Benchmark for Li4TaN3 (Ibca)

Volume: calculated: r²SCAN 10.41 Å³/atom | lab: 10.57 Å³/atom (diffraction)